Simulation summary

HSE06+D3 run on D024 Pd₃Ti finished: formation energy = -0.78 eV/atom [observed: formation enthalpy -260 kJ/mol, or -0.674 eV per atom]
DFT (LDA) run on hexagonal CdSe finished: highest phonon at Γ with LO-TO splitting = 205 cm⁻¹ [observed: zone-centre LO phonon 212 cm⁻¹ (wurtzite, single crystal, E1)]
revPBE+D3 run on EuGeKS₄ (P2₁) (remark: without LO-TO splitting) finished: highest zone-center phonon = 406 cm-1
G0W0 from PBE run on BiTeCl (P63mc), on the r2SCAN+rVV10 structure finished: computed band gap = 1.94 eV [observed: band gap 0.77 eV (an absorption edge that doping may raise slightly, at 5 K, by infrared transmission, on thin flakes)]
DFT-PBE run on tetragonal KN₃ (remark: of the electrons alone, at long wavelengths) finished: refractive index = 1.57, birefringence = 0.224 [observed: size of the birefringence 0.14 (at 589 nm, approximate value)]
G0W0 from HSE06 run on Ba5In4Te4S7 (Imm2), on the r2SCAN+rVV10 structure finished: computed least direct gap = 2.69 eV [observed: band gap 2.13 eV (optical absorption edge)]
AM05 run on rock-salt NbC (Fm-3m) finished: TO phonon at Γ = 545 cm⁻¹ [observed: zone-centre TO phonon 17 THz (zone-centre optical mode, TO and LO not distinguished)]
LAK run on Ba₃Cs₂O₁₄P₄ (P2₁2₁2₁) finished: volume = 17.9 Å³/atom [observed: volume 17.60 Å³/atom (296 K, diffraction)]
r²SCAN+D3 run on Ag₂I₃O₁₁V (Pbca) finished: lattice constant a = 7.067 Å, lattice constant b = 34.758 Å, lattice constant c = 7.753 Å
DFT-HSE06 run on inverse spinel Fe₂MgO₄ (Imma) (remark: without LO-TO splitting) finished: highest zone-center phonon = 717 cm-1
DFT-HSE06 run on kesterite Cu₂S₄SnZn, geometry: r2SCAN finished: computed least direct gap = 1.31 eV
LAK run on CoGe₃La (I4mm) finished: spin moment of Co = 0.00 μB
BLYP, Reuss's bound, as under hydrostatic pressure run on szomolnokite (FeSO₄·H₂O) finished: bulk modulus = 38 GPa [observed: bulk modulus 45 GPa (high-pressure diffraction)]
B3LYP run on α-Bi₂O₅Se finished: formation energy = -1.11 eV/atom [observed: formation enthalpy -902.5 kJ/mol (298.15 K, determinations scatter widely, none recommended, solution calorimetry)]
DFT-r2SCAN run on Rh₂SnV (I4/mmm) finished: spin moment of V = 1.81 μB
HSE06+D3 run on K₂O₄S (Pnma) finished: computed band gap = 7.56 eV